Simulation summary

ordered Ga0.2Al0.8P [I-4, no. 82], +1.6% isotropic strain within the (001) plane / BEEF-vdW / energy difference ΔE with respect to the unstrained lattice: 4.200 meV per atom / average of the two in-plane principal stresses (tension taken as positive): 2.002 GPa
NiAs-type IrSn [P63/mmc], +1% biaxial strain in the (11-20) plane / SOGGA / mean atomic volume: 19 Å³ per atom; vs lab value: unstrained IrSn (P63/mmc): volume 19.05 Å³/atom (diffraction)
CaTi2Ga4 [I4/mmm] / PET-OMAD-S (machine-learned potential) / bulk modulus: 80 GPa
Cd2Mg2SSe5Zn2 [C2, no. 5] / DFT (PBEsol) / polycrystalline longitudinal sound velocity: 4.172 km s⁻¹ / polycrystalline shear wave velocity: 2.006 km s⁻¹ / Θ_D (elastic): 230.1 K
AsCuS [P-3m1, no. 164] / DFT-LDA (remark: without LO-TO splitting) / maximum zone-center phonon frequency (no LO-TO splitting): 360 cm⁻¹
Co3NPt [Pm-3m, no. 221] / PET-OMat-S (machine-learned potential) / mean atomic volume: 11 Å³ per atom
Cu4Ni [I4/m, no. 87], +2.4% isotropic strain within the (001) plane / HSE06 hybrid DFT / mean atomic volume: 12 Å³ per atom
FeIn3 [P42/mnm, no. 136] / MACE-MPA-0 (machine-learned potential) / mean atomic volume: 22 Å³ per atom